First-principles data

Tersoff (force field) run on Ge5Si3 [R3m], +2.25% uniaxial strain along [0001] finished: volume = 21.9 Å3/atom
PET-OMAD-S (machine-learned potential) run on Hg₂Zn₃S₄Se [R3m, #160] finished: bulk modulus B = 65 GPa
SevenNet-0 (machine-learned potential) run on Cr₂MoN₃ [P-3m1, #164] finished: E_form = -0.43 eV/atom
MACE-MPA-0 (machine-learned potential) run on Y₄AgHg₂Cd [R-3m, #166] finished: volume = 25.6 Å3/atom
DFT-r2SCAN run on W₃Cr₅ [Cmm2, #35] finished: volume = 13.2 Å3/atom
MACE-MPA-0 (machine-learned potential) run on W2MoSi6 [C222], -0.5% uniaxial strain along [001] finished: lowest optical phonon frequency at Γ (imaginary shown as negative) = 126.9 cm⁻¹
AM05 run on AlCu [P-6m2, #187], +2% uniaxial strain along [1-100] finished: density of states within about 0.2 eV of the Fermi energy = 0.244 states/eV per atom, average electron speed at the Fermi level = 8.336 10⁵ m/s, energy difference ΔE with respect to the unstrained lattice = 1.475 meV atom⁻¹, uniaxial stress (tension positive) = 2.272 GPa
DFT-HSE06 run on HfZr₂S₅Se [P3m1, #156] finished: calculated band gap = 1.04 eV
HSE06@PBE run on HfZrSi₂O₈ [I-4m2, #119] finished: calculated band gap = 6.96 eV
HSE06@PBE run on Cd2SSe [R3m], at 3 GPa finished: calculated band gap = 1.52 eV
DFT-PBEsol run on Ta3VSe16I2 [F222] finished: calculated density = 6.238 g/cm3, mean NN distance = 2.509 angstrom, lattice constant a = 12.66 angstrom, b-axis lattice constant = 13.31 angstrom, lattice parameter c = 13.34 angstrom, average nearest-neighbor distance at the 8-coordinate V site = 2.565 angstrom
DFT-r2SCAN run on NaCu₂ [Fd-3m, #227] finished: isotropic Poisson ratio (VRH) = 0.277, polycrystalline P-wave velocity = 4.657 km/s, polycrystalline transverse sound velocity = 2.585 km/s, θ_D^el = 346.2 K
DFT-PBEsol run on rock-salt ErAs finished: calculated density = 8.602 g/cm3, mean NN distance = 2.859 angstrom, lattice constant a = 5.719 angstrom, average nearest-neighbor distance at the 6-coordinate Er site = 2.859 angstrom [observed: a = 5.743 Å (NaCl type)]
DFT-PBEsol run on TaNbCo4 [P-6m2], spins alternating (11-20) planes (remark: doubtful) finished: maximum atom-resolved spin moment = 0.228 μB
DFT-PBEsol run on Li5SbO5 [C2/m], -3% uniaxial strain along [001] finished: calculated E_g^dir = 3.407 eV
DFT (LDA) run on GaAl4P4As [R3m] finished: directionally averaged hole effective mass (harmonic mean) = 0.309 m₀
DFT-PBE run on V2TaNbO8 [Immm], +1.6% uniaxial strain along [001] finished: lattice constant a = 6.007 angstrom, b-axis lattice constant = 6.624 angstrom, lattice parameter c = 6.841 angstrom, calculated density = 6.145 g/cm3, mean NN distance = 1.999 angstrom, minimum first-shell distance around V = 1.986 angstrom
CHGNet 0.3.0 (machine-learned potential) run on HfGeSiO₆ [P2, #3] finished: lowest optical phonon frequency at Γ (imaginary shown as negative) = -63.35 cm⁻¹
DFT-PBE run on Mg2CdPb [F-43m] (remark: doubtful) finished: average electron speed at the Fermi level = 8.501 10⁵ m/s
DFT-PBE run on CuGa₂GeN₄ [P-6m2, #187] finished: density of states within about 0.2 eV of the Fermi energy = 0.140 states/eV per atom
HSE06@PBE run on In₂GaSe₂S, two-dimensional crystal, +1.5% uniaxial strain along a shortest lattice vector finished: conduction band minimum below the vacuum level = 4.16 eV
DFT-PBEsol run on Bi₂WO₆ [Aea2, #41], +0.8% uniaxial strain along [001] finished: volume = 13.8 Å3/atom [observed: unstrained Bi2WO6 (Pca21): volume 13.55 Å³/atom (diffraction)]
DFT-r2SCAN run on NbMoS₃ [P2₁/m, #11] finished: lattice constant a = 6.228 angstrom, b-axis lattice constant = 3.282 angstrom, lattice parameter c = 8.739 angstrom, calculated density = 5.457 g/cm3, mean NN distance = 2.422 angstrom, conventional unit-cell parameter β = 103.8 deg
DFT (LDA) run on Ag2MnGeTe4 [I-42m] (remark: not the ground state) finished: calculated band gap = 0.00 eV
WC run on WIr₃O₈ [R-3, #148], +1.2% biaxial strain in the (0001) plane finished: density of states within about 0.4 eV of the Fermi energy = 0.303 states/eV per atom
PW91 run on Ba₂CuWO₆ [Fm-3m, #225] finished: density of states within about 0.2 eV of the Fermi energy = 0.405 states/eV per atom
DFT-PBE run on W3MoS7Te, sheet, -1.2% biaxial strain in its plane (remark: doubtful) finished: directionally averaged hole effective mass (harmonic mean) = 0.518 m₀
DFT-PBEsol run on HfMoO5 [C2/m], -2.4% uniaxial strain along [100], other dimensions held finished: energy difference ΔE with respect to the unstrained lattice = 7.284 meV atom⁻¹, uniaxial stress (tension positive) = -7.125 GPa
DFT-r2SCAN run on Ca₄FeWO₈ [Cmmm, #65] finished: net magnetization = 0.00 μ_B/atom
DFT-PBEsol run on Al₅Co₂MnPtCu [Pm, #6] finished: net magnetization = 0.17 μ_B/atom
DFT-PBE run on AlN [F-43m, #216], +2% uniaxial strain along [001] finished: calculated E_g^dir = 3.897 eV [observed: AlN (F-43m): smallest direct gap 5.93 eV (film, spectroscopic ellipsometry)]
WC run on Y2RhZn [P4/mmm], +3% biaxial strain in the (001) plane (remark: doubtful) finished: density of states within about 0.2 eV of the Fermi energy = 0.703 states/eV per atom, average electron speed at the Fermi level = 4.630 10⁵ m/s, energy difference ΔE with respect to the unstrained lattice = 14.44 meV atom⁻¹